GGA-PBEsol run on 4H-Ag in P63/mmc, hexagonal, -3% (0001) biaxial strain finished: phonon resistivity ρph perpendicular to c at room temperature = 1.552 micro-ohm cm, phonon-limited electrical resistivity ρc at room temperature = 1.770 micro-ohm cm, λep = 0.121, electron mean free path λ (300 K) = 53.08 nm [lab value: unstrained Ag (Fm-3m): resistivity 1.59 μΩ cm (DC), electron–phonon coupling constant 0.11 (tunnelling); unstrained Ag (fcc, Fm-3m): resistivity 1.61 μΩ cm (298 K)]
r²SCAN run on HfTiN2 in P4/mmm, 1 + 1 superlattice finished: phonon resistivity ρph perpendicular to c at room temperature = 26.60 micro-ohm cm, phonon-limited electrical resistivity ρc at room temperature = 20.90 micro-ohm cm, λep = 1.071, electron mean free path λ (300 K) = 2.848 nm
GGA-PBEsol run on MoRh3 in P-6m2 finished: phonon resistivity ρph perpendicular to c at room temperature = 12.44 micro-ohm cm, phonon-limited electrical resistivity ρc at room temperature = 26.28 micro-ohm cm, λep = 0.489, electron mean free path λ (300 K) = 4.980 nm
r²SCAN run on Ta2NbCN2 in P3m1, trigonal finished: phonon resistivity ρph perpendicular to c at room temperature = 15.16 micro-ohm cm, phonon-limited electrical resistivity ρc at room temperature = 175.6 micro-ohm cm, λep = 0.306, electron mean free path λ (300 K) = 6.668 nm
r²SCAN run on L10 TiGa finished: phonon resistivity ρph perpendicular to c at room temperature = 12.35 micro-ohm cm, phonon-limited electrical resistivity ρc at room temperature = 26.99 micro-ohm cm, λep = 0.343, electron mean free path λ (300 K) = 7.190 nm
r²SCAN run on ordered Ta0.5Nb0.5P in P-6m2, hexagonal (remark: doubtful) finished: phonon resistivity ρph perpendicular to c at room temperature = 30.91 micro-ohm cm, phonon-limited electrical resistivity ρc at room temperature = 13.90 micro-ohm cm, λep = 0.085, electron mean free path λ (300 K) = 23.05 nm
GGA-PBEsol run on Ba in I4/mmm finished: phonon resistivity ρph perpendicular to c at room temperature = 30.43 micro-ohm cm, phonon-limited electrical resistivity ρc at room temperature = 30.31 micro-ohm cm, λep = 0.272, electron mean free path λ (300 K) = 9.377 nm [lab value: Ba (Im-3m): resistivity 33.2 μΩ cm (polycrystal, 293 K, handbook value); Ba (bcc, Im-3m): resistivity 34 μΩ cm (300 K)]
GGA-PBEsol run on tantalum phosphide (TaP) in P-6m2, hexagonal, fixed MoP cell finished: phonon resistivity ρph perpendicular to c at room temperature = 19.75 micro-ohm cm, phonon-limited electrical resistivity ρc at room temperature = 9.162 micro-ohm cm, λep = 0.082, electron mean free path λ (300 K) = 29.12 nm [lab value: unstrained TaP (I41md): resistivity 77.98 μΩ cm (single crystal, in the basal plane, 300 K, dc transport in a PPMS)]
GGA-PBEsol run on epsilon-HfH2 in I4/mmm, tetragonal, +1.6% (001) biaxial strain finished: phonon resistivity ρph perpendicular to c at room temperature = 10.28 micro-ohm cm, phonon-limited electrical resistivity ρc at room temperature = 10.39 micro-ohm cm, λep = 0.180, electron mean free path λ (300 K) = 20.13 nm
r²SCAN run on intermetallic LiPd in P-6m2, hexagonal (remark: doubtful) finished: phonon resistivity ρph perpendicular to c at room temperature = 2.299 micro-ohm cm, λep = 0.113
r²SCAN run on rock-salt LaTe in Fm-3m, cubic, under biaxial strain of -4.5% in the (111) plane, other dimensions fixed finished: phonon resistivity ρph perpendicular to c at room temperature = 20.19 micro-ohm cm, phonon-limited electrical resistivity ρc at room temperature = 19.98 micro-ohm cm, λep = 0.384, electron mean free path λ (300 K) = 7.082 nm [lab value: unstrained LaTe (NaCl type, Fm-3m): resistivity 50 μΩ cm]
GGA-PBEsol run on intermetallic NiRuAl in P3m1, trigonal, fixed NiCuAl cell (remark: doubtful: the k-mesh, or the interpolation on it, may be too coarse) finished: phonon resistivity ρph perpendicular to c at room temperature = 31.69 micro-ohm cm, phonon-limited electrical resistivity ρc at room temperature = 30.58 micro-ohm cm, λep = 0.397, electron mean free path λ (300 K) = 4.855 nm
GGA-PBEsol run on intermetallic TiAlRu2 in P4/mmm, tetragonal finished: phonon resistivity ρph perpendicular to c at room temperature = 13.13 micro-ohm cm, phonon-limited electrical resistivity ρc at room temperature = 20.86 micro-ohm cm, λep = 0.396, electron mean free path λ (300 K) = 8.044 nm
GGA-PBEsol run on intermetallic Cu2RhAg in P3m1, trigonal, fixed Ru2RhAg cell finished: phonon resistivity ρph perpendicular to c at room temperature = 11.02 micro-ohm cm, phonon-limited electrical resistivity ρc at room temperature = 17.66 micro-ohm cm, λep = 0.383, electron mean free path λ (300 K) = 8.663 nm
GGA-PBEsol run on TiNb2N3 in P-6m2, on the lattice of TiW2N3 finished: phonon resistivity ρph perpendicular to c at room temperature = 20.00 micro-ohm cm, phonon-limited electrical resistivity ρc at room temperature = 94.62 micro-ohm cm, λep = 0.239, electron mean free path λ (300 K) = 9.044 nm
r²SCAN run on Be in P63/mmc, hexagonal, +2.4% [0001] uniaxial strain (remark: doubtful) finished: phonon resistivity ρph perpendicular to c at room temperature = 3.129 micro-ohm cm, λep = 0.161 [lab value: unstrained Be (P63/mmc): resistivity 3.21 μΩ cm (in the basal plane, 293 K, critical evaluation of published data), electron–phonon coupling constant 0.24 (crystalline state)]
GGA-PBEsol run on intermetallic AlCu in P63/mmc, hexagonal finished: phonon resistivity ρph perpendicular to c at room temperature = 8.729 micro-ohm cm, phonon-limited electrical resistivity ρc at room temperature = 7.198 micro-ohm cm, λep = 0.278, electron mean free path λ (300 K) = 17.18 nm [lab value: AlCu (C2/m): resistivity 8.7 μΩ cm (295 K), resistivity 11.4 μΩ cm]
r²SCAN run on Ni3In2S2 in R-3m finished: phonon resistivity ρph perpendicular to c at room temperature = 20.37 micro-ohm cm, phonon-limited electrical resistivity ρc at room temperature = 45.72 micro-ohm cm, λep = 0.237, electron mean free path λ (300 K) = 8.918 nm
GGA-PBEsol run on Ti2AlN MAX phase, +1% (0001) biaxial strain (remark: doubtful) finished: phonon resistivity ρph perpendicular to c at room temperature = 16.81 micro-ohm cm, phonon-limited electrical resistivity ρc at room temperature = 22.20 micro-ohm cm, λep = 0.264, electron mean free path λ (300 K) = 8.528 nm [lab value: unstrained Ti2AlN (MAX phase, P63/mmc): resistivity 35.002 μΩ cm (polycrystal, conductivity of a pellet); unstrained Ti2AlN (P63/mmc): resistivity 39 μΩ cm (295 K)]
GGA-PBEsol run on tantalum hafnium carbide (Ta3HfC4) in I4/mmm, tetragonal, fixed Ta3NbC4 cell finished: phonon resistivity ρph perpendicular to c at room temperature = 13.85 micro-ohm cm, phonon-limited electrical resistivity ρc at room temperature = 18.09 micro-ohm cm, λep = 0.605, electron mean free path λ (300 K) = 6.096 nm
r²SCAN run on rock-salt LuS in Fm-3m, +1.5% biaxial strain in the (001) plane, other dimensions held finished: phonon resistivity ρph perpendicular to c at room temperature = 42.79 micro-ohm cm, phonon-limited electrical resistivity ρc at room temperature = 35.60 micro-ohm cm, λep = 1.235, electron mean free path λ (300 K) = 2.496 nm
GGA-PBEsol run on RhPtNiAl3 in P4mm (remark: doubtful) finished: phonon resistivity ρph perpendicular to c at room temperature = 13.61 micro-ohm cm, phonon-limited electrical resistivity ρc at room temperature = 13.37 micro-ohm cm, λep = 0.449, electron mean free path λ (300 K) = 15.37 nm
GGA-PBEsol run on NbWCN in P3m1, trigonal (remark: doubtful) finished: phonon resistivity ρph perpendicular to c at room temperature = 20.67 micro-ohm cm, phonon-limited electrical resistivity ρc at room temperature = 29.42 micro-ohm cm, λep = 0.112, electron mean free path λ (300 K) = 20.54 nm
r²SCAN run on delta-AuSn, under 6 GPa pressure finished: phonon resistivity ρph perpendicular to c at room temperature = 9.943 micro-ohm cm, phonon-limited electrical resistivity ρc at room temperature = 13.12 micro-ohm cm, λep = 0.499, electron mean free path λ (300 K) = 10.51 nm [lab value: AuSn (P63/mmc) at ambient pressure: resistivity 11.1 μΩ cm (298 K)]